HSE06 predicts that TiTaAlN (space group P$\bar{6}$m2) has an electronic DOS in a window of about ±0.2 eV centered on the Fermi energy of 0.321 states/eV per atom.
When Ni0.5Pt0.5 (alloy, Fm-3m) is measured, the ordered moment is 0.28 μB (for Ni, magnetic diffuse neutron scattering). LDA (VWN) gives PtNi (space group R$\bar{3}$m) an electronic DOS in a window of about ±0.2 eV centered on the Fermi energy of 1.593 states/eV per atom, an average v$_F$ of 3.208 10⁵ m/s, a spin polarisation in the vicinity of the Fermi level of -63.83 % and a largest single-site spin moment (m$_{max}$) of 0.786 Bohr magnetons.
LDA gives TaGe$_2$ (tantalum digermanide) (space group I4/mmm) an electronic DOS in a window of about ±0.2 eV centered on the Fermi energy of 0.271 states/eV per atom and an average v$_F$ of 7.892 10⁵ m/s.
HISS gives HfAu (space group P4/nmm) an electronic DOS in a window of about ±0.2 eV centered on the Fermi energy of 0.364 states/eV per atom and an average v$_F$ of 6.591 10⁵ m/s.